DFT results

Calculations on tetragonal ordered CdSe$_{0.5}$S$_{0.5}$ in P$\bar{4}$m2 (+1.5% biaxial strain in (001), no Poisson relaxation) with SevenNet-0 (machine-learned potential) yield an E$_{strained}$ − E$_{unstrained}$ of 3.858 meV per atom and a mean in-plane stress σ$_{∥}$ (positive = tensile) of 1.421 GPa. With r2SCAN, we obtain for tetragonal yttrium protactinium oxide (YPaO$_{4}$) in I4$_{1}$/amd (+3% biaxial strain parallel to (001)) (remark: without LO-TO splitting) a maximum zone-center phonon frequency (no LO-TO splitting) of 643 1/cm. With PBEsol, we obtain for hexagonal Hg-Nb compound HgNb$_{2}$ in P6$_{3}$/mmc a ΔH$_{f}$ of 0.17 eV/atom. Calculations on CuPt-ordered InP$_{0.5}$As$_{0.5}$ in R3m with HSE06+D3(BJ) yield a calculated lowest direct bandgap of 0.847 eV. With PBE+D3(BJ), we obtain for hexagonal WNbS$_{2}$Se$_{2}$ in P$\bar{6}$m2 (+3% biaxial strain in (0001), no Poisson relaxation) a mean nearest-neighbour distance of 2.522 Å, a d$_{min}$(W–first shell) of 2.460 Å and a longest W bond length in the first coordination shell of 2.460 Å. With HSE06, we obtain for TiVO4 in I-4m2 (+2.4% uniaxial strain along [001]) a magnetic moment of 0.17 μB/atom. When unstrained HgCr2S4 (spinel, Fd-3m) is measured, the saturation moment per atom is 0.757 μB (4 K). With LDA, we obtain for spinel mercury chromium sulfide (-1% axial strain in the [001] direction) a magnetic moment of 0.85 μB/atom. As measured, SiO2 (P3121) has a volume of 12.62 Å³/atom (diffraction). Calculations on orthorhombic silica (SiO$_{2}$) in Ima2 with PBEsol yield an average volume per atom of 18.1 Å3/atom. Calculations on hexagonal boron nitride (BN) in P$\bar{6}$m2 (-2.4% biaxial strain parallel to (0001)) with GFN1-xTB (tight binding) yield a lowest Γ-point phonon frequency excluding acoustic modes (imaginary reported as negative) of 11.24 1/cm. Calculations on hexagonal NbSTe in P$\bar{6}$m2 with LDA yield a DOS within ~0.2 eV of E$_{F}$ of 1.156 states/eV per atom. With MACE-MPA-0 (machine-learned potential), we obtain for BaCaZr2O6 in I-42m (remark: without LO-TO splitting) a maximum zone-center phonon frequency (no LO-TO splitting) of 745 1/cm. Calculations on tetragonal lithium iron cobalt oxide (Li$_{2}$FeCoO$_{4}$) in I$\bar{4}$m2 with HSE06 yield a magnetic moment of 0.62 μB/atom. With PET-OMat-S (machine-learned potential), we obtain for MnPtGeSi in P21 a Hill shear modulus of 53.85 GPa, a VRH Young's modulus of 141.2 GPa, an isotropic Poisson ratio (VRH) of 0.311, a speed of sound (longitudinal, polycrystalline) of 4.369 km/s, a transverse elastic wave velocity in the polycrystal of 2.288 km/s and a Θ$_{D}$ (elastic) of 315.0 K. With PBEsol, we obtain for orthorhombic lead lanthanum tantalum oxide (Pb$_{2}$LaTaO$_{6}$) in Amm2 (remark: doubtful: it includes the strain energy of another functional's geometry) a ΔH$_{f}$ of -2.23 eV/atom. With PBE, we obtain for rhombohedral TaTiCN in R3m a DOS within ~0.2 eV of E$_{F}$ of 0.321 states/eV per atom and a ⟨v$_{F}$⟩ of 6.965 10⁵ m/s. Calculations on orthorhombic potassium sodium silver chloride (K$_{4}$NaAgCl$_{6}$) in Cmmm (under +3.38% shear between [010] and [001]) with HSE06@PBE yield a calculated band gap of 4.28 eV.